Computed values

Compound	Space group	System	Functional	Result	expt.
NaCl-type cerium antimonide	-	+1% (001) biaxial strain	DFT (PBEsol)	net magnetic moment μ 0.39 μ_B/atom	unstrained CeSb (field-aligned paramagnetic phase above the 1/3 plateau, Fm-3m): saturation moment per atom = 1 μB (single crystal, SQUID magnetometry)
Mg2PCl	P-6m2	-	PBE+D4	cell volume per atom 23.1 Å³ per atom	-